First-principles data

Al6Ni9Si10 in Imm2, No. 44, neutral missing Ni atom (VNi) by GGA-PBEsol -> vacancy-induced change in total magnetic moment 0.00 Bohr magnetons
AgIS2Se2W2 in Pc, No. 7 by r2SCAN+rVV10 -> E_f -0.62 eV/atom
Sr6Ti5O14(O2)2 in P21/c by r2SCAN+U -> calculated bandgap energy 1.54 eV
ThPdAuSi2 in I-4m2 by r²SCAN -> density 10.68 g cm⁻³, energy relative to competing phases -26 meV atom⁻¹, cohesive energy of the solid 5.36 eV/atom, density of states at the Fermi level 0.29 per eV per atom
Co12Cr2La2Si3 in R-3m, No. 166 by r²SCAN -> density 7.86 g cm⁻³, energy relative to competing phases 171 meV atom⁻¹, cohesive energy of the solid 4.60 eV/atom, density of states at the Fermi level 1.15 per eV per atom
K4Se4Sn in P-43n, No. 218 by r2SCAN+rVV10 -> K_0 21 GPa
MnP2Zn2 in P-3m1, No. 164 by r²SCAN -> K_0 82 GPa
HfO4Ti in P2/c, No. 13, (111) face by the study of adsorption in HSE06+D4 (starting from r2SCAN's structures) -> H adsorption energy (HSE06+D4) -0.07 eV
GaS3Sc in P31c, No. 159, (10-12) face by r2SCAN+rVV10 (remark: perhaps lowered by a distortion) -> specific surface energy 0.78 J/m^2
AsIr2Rh2Si3 in Pc, No. 7 by r²SCAN -> K_0 208 GPa
Co3Si in P63/mmc, (20-21) surface by r²SCAN -> WF 4.58 eV
C2SiZr3 in P63/mmc, No. 194 by r²SCAN -> volume 15.2 Å^3/atom
AuS2Y in R-3m, No. 166, (01-15) face by r2SCAN+rVV10 -> specific surface energy 0.62 J/m^2
AsBGe14Ni16 in Pm, No. 6, (201) face, nonmagnetic calculation by r²SCAN -> specific surface energy 1.37 J/m^2
Cu4NaSb in F-43m, No. 216, face: (1 0 0) by PBEsol, with faces that a learned potential relaxed and DFT didn't -> E_f (5 nm NP, from slabs relaxed by MLIP, not DFT) 0.126 eV/atom
Ba3Lu4O9 in R3, No. 146 by r²SCAN -> density 8.07 g cm⁻³, energy relative to competing phases -12 meV atom⁻¹, cohesive energy of the solid 6.55 eV/atom
CsLaNbO7Ta in Cm, No. 8 by r²SCAN -> net magnetic moment μ 0.00 μB/atom
SeTeTlY in R-3m, No. 166, H at an interstitial site (H(i)) by the study of a defect (r2SCAN+rVV10, against HSE06's band edges) -> mid-gap defect formation energy in the most favourable chemical-potential limit 1.01 eV
Cr2(TeO3)3 in P63/m, (10-12) surface by r²SCAN -> specific surface energy 0.66 J/m^2
ThMn12-type DyFe11Ti in Imm2, No. 44 by r²SCAN -> E_f -0.04 eV/atom
Bi2SF4 in Cm by HSE -> calculated bandgap energy 3.48 eV
KGa3O5 in P212121 by r²SCAN -> net magnetic moment μ 0.00 μB/atom
Au6Cu18TeTl in Amm2, No. 38 by r²SCAN -> volume 14.6 Å^3/atom
Nb2Ni9Ta in I4/mmm, No. 139 by r²SCAN -> E_f -0.30 eV/atom
SrAlSbO in P63mc by r2SCAN+rVV10, over all directions -> average electron effective mass 0.28 mₑ
GePBr in Pnma, Se on Br's site by the study of a defect (r2SCAN+rVV10, along one configuration coordinate) -> defect luminescence FWHM at 300 K 0.30 eV, Huang-Rhys factor of the defect 13.3
In2Se3 in P-3m1, No. 164 by HSE -> calculated bandgap energy 0.61 eV; vs experiment: In2Se3 (alpha (3R), rhombohedral layered, R3m): band gap 1.25 eV (300 K, scanning tunnelling spectroscopy)
Sr2Ge in P-62m, (10-10) surface by r²SCAN -> WF 2.07 eV
In6IrLi5Pt4 in F-43m, No. 216 by HSE -> calculated bandgap energy 0.00 eV
LiB24N24 in P2/m by r2SCAN+D4 -> E_f -1.34 eV/atom
BeS in Pnma, No. 62 by rev-vdW-DF2 -> volume 15.4 Å^3/atom
SnI2 in P-3m1 by HSE -> calculated E_g (direct) 2.33 eV; vs experiment: SnI2 (layered 2H-PbI2 type (1T) monolayer, P-3m1): band gap 2.9 eV (monolayer, film, scanning tunnelling spectroscopy)